First-principles data

MnZn3Te4 (R3m), spins 120° spiral by LDA+U => maximum atom-resolved spin moment 4.314 μB, energy relative to the ferromagnetically initialized state -9.102 meV per Mn atom
monoclinic Co2Na2O6Te by PBEsol => maximum atom-resolved spin moment 2.542 μB; vs measured: ordered moment = 1.83 μB (for Co, 1.6 K, neutron powder diffraction)
monoclinic Br5IMg2Mn (Cm, #8), alternating spin-up and spin-down (110) planes by vdW-DF2 => maximum atom-resolved spin moment 4.452 μB
rhombohedral CoCrO6Y2 (R-3, #148) by WC => maximum atom-resolved spin moment 2.441 μB